At the PET-OMAD-S+D3(BJ) (machine-learned potential) level, Al1 Cu2 Ga1 S4 in I-4, tetragonal shows a mean κ_lat (T = 300 K) of 8.468 W m-1 K-1, a phonon thermal conductivity κph in the plane normal to c at 300 K of 8.495 W m-1 K-1, a c-axis lattice thermal conductivity at 300 K of 8.415 W m-1 K-1 and a directionally averaged lattice thermal conductivity at 300 K without isotope scattering of 8.537 W m-1 K-1.

According to DFT-r2SCAN, Ge1 Si3 in P3m1, trigonal (at p = 8 GPa) (remark: without LO-TO splitting) has a highest phonon wavenumber at q = 0 (without LO–TO splitting) of 541 cm⁻¹. In the lab, Si0.75Ge0.25 (diamond-type random alloy, Fd-3m) shows a highest zone-centre phonon of 502 cm⁻¹ (film, 300 K, Raman scattering).